First-principles data

| Crystal | Space group | System | Functional | Remark | Result | measured |
|---|---|---|---|---|---|---|
| AlSb | F-43m | - | optB88-vdW | - | calculated band gap 1.31 eV | band gap 1.6 eV (zincblende, 0 K) |
| Rb<sub>2</sub>TeBr<sub>3</sub>Cl<sub>3</sub> | Cm | - | r2SCAN+D3(BJ)-ATM | doubtful | electron effective mass 0.54 electron masses | - |
| PtAu<sub>2</sub>Cu<sub>4</sub> | I4/mmm | - | rVV10 | - | formation energy 0.00 eV per atom | - |
| Na<sub>2</sub>TeBr<sub>4</sub>I<sub>2</sub> | I4/m | - | DFT-PBEsol | doubtful | hole mass (harmonic mean over directions) 0.204 m_e | - |
| D022 TaAl3 | I4/mmm | -1% biaxial strain in the (100) plane | PET-OMat-S (machine-learned potential) | - | volume 15.8 Å³ per atom | unstrained TaAl3 (I4/mmm): volume 15.75 Å³/atom (293 K, diffraction) |
| Mg<sub>2</sub>ZnO<sub>3</sub> | Immm | - | SevenNet-l3i5 (machine-learned potential) | - | formation energy -1.86 eV per atom | - |
| hexagonal HfB<sub>2</sub> | - | uniaxially strained by -3% along [11-20] | TM | - | volume 9.5 Å³ per atom | unstrained HfB2 (P6/mmm): volume 9.90 Å³/atom (diffraction) |
| ordered BeS<sub>0.5</sub>Se<sub>0.5</sub> | P-4m2 | +2% equibiaxial strain in (100) | DFT-PBEsol | without LO-TO splitting | highest zone-center phonon 617 cm⁻¹ | - |